the (301) AsCl₅ surface (P4/nmm, tetragonal) was studied in r²SCAN+rVV10, where its E_surf equals 0.11 J/m².
Sc2Br3 (C2/m) was studied in r²SCAN+rVV10, where its cell volume per atom equals 27.8 Å³ per atom.
Co2SiO4 (Fddd) was studied in r²SCAN, where its cell volume per atom equals 10.3 Å³ per atom. Measurements on Co2SiO4 (Pnma) find a volume of 10.54 Å³/atom (diffraction).
Within r²SCAN, Sc₄N (R3̄m, rhombohedral) is found to have an E_f of -0.87 eV per atom.
inverse spinel NiFe₂O₄ (P4₁22, tetragonal) was studied in r²SCAN+U, where its E_f equals -1.60 eV per atom. In the lab, NiFe2O4 (cubic, Fd-3m) shows a formation enthalpy of -1077 kJ/mol.
Within r²SCAN+rVV10, BeNiHfS₄ (Pnma, orthorhombic) is found to have a maximum on-site magnetic moment of 1.39 μ_B, a spontaneous magnetization of 0.00 T and an energy change from FM to the most stable non-FM ordering of -59 meV per magnetic atom.
Within r²SCAN, CuVO₃ (Im3̄, cubic) is found to have a bulk elastic modulus of 242 GPa.
CsRbAu₂ (R3̄m, rhombohedral) was studied in r²SCAN, where its ρ_calc equals 5.65 g/cm³ and its E_coh equals 2.34 eV per atom.
CaCdAlAsS₂ (R3m, rhombohedral) was studied in r²SCAN+rVV10, where its bulk elastic modulus equals 64 GPa.
BaCaSn (Pnma, orthorhombic) was studied in r²SCANh, where its E_f equals -0.85 eV per atom.
Sc2WMn6 (I41/amd) was studied in r²SCAN, where its ρ_calc equals 7.24 g/cm³, its E_compound − E_competing phases equals 123 meV atom⁻¹, its E_coh equals 3.91 eV per atom and its N(EF) equals 0.90 per eV per atom.
Li5NiO4 (Pmmn) was studied in r²SCAN+U, where its modulus of rigidity (G) equals 47 GPa and its Young's modulus equals 120 GPa.